DFT results

1. K2AuAgO4 (Amm2): MACE-MPA-0 (machine-learned potential) volume per atom 20.5 Å3/atom
2. Zr2Ru3NiGe3 (Amm2): HSE06 volume per atom 15.4 Å3/atom
3. VCr2C2 (Cmc2_1): PBEsol volume per atom 9.0 Å3/atom; vs experiment: VCr2C2 (Cmcm): volume 9.27 Å³/atom (diffraction)
4. HfNb2MoC4 (C2/m): PBEsol volume per atom 11.0 Å3/atom
5. ordered Cd0.6Zn0.4S0.4Se0.6 (R3m): PET-MAD-S 1.6 (machine-learned potential) volume per atom 24.9 Å3/atom
6. Pd4AgAu2 (C2/c): PBEsol volume per atom 15.5 Å3/atom
7. WIrRh3Ni3 (P-4m2): r2SCAN+rVV10 volume per atom 12.8 Å3/atom
8. ordered FrBr0.4I0.6 (C2/m): PET-MAD-S 1.6 (machine-learned potential) volume per atom 56.7 Å3/atom
9. HgGeS (Pmn2_1): r²SCAN volume per atom 25.5 Å3/atom
10. Mn2VS4 (C2/m): SevenNet-l3i5 (machine-learned potential) volume per atom 17.2 Å3/atom
11. ordered Ge0.5Si0.5O2 (Cmmm): rigid-ion Morse (force field) volume per atom 8.9 Å3/atom
12. ordered Cd0.8Hg0.2Se0.4Te0.6 (R3m): HSE06 volume per atom 32.8 Å3/atom